According to mBJ, ScAgCr2O8 (scandium silver chromium oxide) in I-4m2 (at a pressure of 12 GPa) has a calculated lowest direct band-gap energy E_dir of 0.625 eV.

According to optPBE-vdW, C20H14N2O8 in P-1 has a calculated lowest direct band-gap energy E_dir of 0.955 eV.

At the DFT (r2SCAN) level, Ag5FCl4 in I4/mmm (biaxially strained by -1.2% in the (001) plane) shows a calculated lowest direct band-gap energy E_dir of 1.529 eV.

At the GW (G₀W₀@HSE06) level, α-N in Pa-3 shows a calculated lowest direct band-gap energy E_dir of 14.23 eV. Experimentally, N2 (Pa-3) has an optical gap of 8.5 eV (film, 6 K, VUV absorption).